Calculated properties

Calculations on rhombohedral ordered Zr0.8Hf0.2O2 in R-3m (-1% (0001) biaxial strain) with PBEsol yield a harmonic mean of the directional hole effective masses of 0.713 m_e, an energy relative to the unstrained structure of 2.068 meV/atom and an average in-plane stress (tensile positive) of -3.105 GPa.
With LDA, we obtain for α-Si3N4 (uniaxially strained by -1.2% along [0001]) a harmonic mean of the directional hole effective masses of 1.293 m_e.
Calculations on GeSc4Te7 in P-3m1 with PBE+D2 yield a harmonic mean of the directional hole effective masses of 0.389 m_e.
With PBEsol, we obtain for orthorhombic Ti2ZrO6 in Immm (with the lattice vectors of Hf2ZrO6) a harmonic mean of the directional hole effective masses of 0.629 m_e.
With r2SCAN, we obtain for Sr2CaZr2O7 in I4mm a harmonic mean of the directional hole effective masses of 1.414 m_e.
With LDA, we obtain for GaAlBN3 in P3m1 a harmonic mean of the directional hole effective masses of 0.689 m_e.
With vdW-DF-cx, we obtain for monoclinic ScAl3O6 in Cm (+2.4% (100) biaxial strain) a harmonic mean of the directional hole effective masses of 3.693 m_e.
With PBE, we obtain for a sheet of Bi2SeTe2 (uniaxial strain εyy = +1%, y in-plane and ⊥ shortest lattice vector) a harmonic mean of the directional hole effective masses of 0.516 m_e, an energy relative to the unstrained structure of 0.495 meV/atom and a uniaxial membrane stress (negative in compression) of 0.497 N/m.
Calculations on MgZrO3 in Cm (-3.6% biaxial strain in the (001) plane, other dimensions held) with PBE yield a harmonic mean of the directional hole effective masses of 1.668 m_e, an energy relative to the unstrained structure of 37.92 meV/atom and an average in-plane stress (tensile positive) of -13.97 GPa.
With PBEsol, we obtain for rhombohedral ordered Mg0.2Zn0.8S in R3m ((0001) biaxial strain, ε∥ = +3%, ε⊥ = 0) a harmonic mean of the directional hole effective masses of 0.459 m_e, an energy relative to the unstrained structure of 17.30 meV/atom and an average in-plane stress (tensile positive) of 4.570 GPa.
With r2SCAN+rVV10, we obtain for orthorhombic Pb2ZrGeO6 in Amm2 a harmonic mean of the directional hole effective masses of 0.544 m_e, a modulus of rigidity (Hill average) of 48.82 GPa, a Hill Young's modulus EH of 127.7 GPa, a Poisson's ratio (Hill) of 0.308 and a longitudinal wave speed cL in a polycrystal of 4.610 km s⁻¹.
With optB88-vdW, we obtain for monoclinic ordered Cd0.75Zn0.25S in Cm a harmonic mean of the directional hole effective masses of 0.353 m_e.
Calculations on monoclinic ordered Hf0.75Zr0.25S1.25Se0.75 in Pm (uniaxially strained by +1.5% along [100]) with GLLB-SC yield a harmonic mean of the directional hole effective masses of 0.355 m_e.
With LDA, we obtain for trigonal ordered Ga0.375Al0.625As in P3m1 (+1.2% (11-20) biaxial strain) a harmonic mean of the directional hole effective masses of 0.176 m_e, an energy relative to the unstrained structure of 3.127 meV/atom and an average in-plane stress (tensile positive) of 1.851 GPa.
Calculations on hexagonal SiO2 in P6_222 ((11-20) biaxial strain, ε∥ = +3%, ε⊥ = 0) with LDA (remark: doubtful) yield a harmonic mean of the directional hole effective masses of 2.866 m_e.
Calculations on a sheet of Bi3SbTe6 with r2SCAN (remark: doubtful) yield a harmonic mean of the directional hole effective masses of 0.537 m_e.
Calculations on rhombohedral ordered In0.5Ga0.5AlO3 in R3 ((0001) biaxial strain, ε∥ = +1.6%, ε⊥ = 0) with PBE (remark: doubtful) yield a harmonic mean of the directional hole effective masses of 1.832 m_e.
With PBE, we obtain for rhombohedral Zn3Al2S6 in R3 a harmonic mean of the directional hole effective masses of 1.224 m_e.
Calculations on trigonal ordered W0.25Mo0.75S0.75Se1.25 in P3m1 (+0.8% (0001) biaxial strain) with GLLB-SC yield a harmonic mean of the directional hole effective masses of 0.962 m_e.
With LDA, we obtain for monoclinic ordered In0.8Ga0.2P in Cm a harmonic mean of the directional hole effective masses of 0.136 m_e.
With PBE, we obtain for tetragonal ordered Zr0.5Ti0.5O2 in P-4m2 (pressurized to 2 GPa) (remark: doubtful) a harmonic mean of the directional hole effective masses of 1.216 m_e.
With r2SCAN, we obtain for delafossite CuAlO2 in R-3m (remark: doubtful) a harmonic mean of the directional hole effective masses of 2.471 m_e. Measurements on it find a hole mass of 0.6 m_e (delafossite 3R, single crystal, in the basal plane, 300 K, ARPES).
Calculations on ZrSnS3Se in P3m1 (+1.5% biaxial strain in the (0001) plane, other dimensions held) with rev-vdW-DF2 yield a harmonic mean of the directional hole effective masses of 0.326 m_e.
Calculations on tetragonal ordered Cd0.5Mg0.375Zn0.125Te in I-4m2 (pressurized to 1 GPa) with PBEsol yield a harmonic mean of the directional hole effective masses of 0.242 m_e.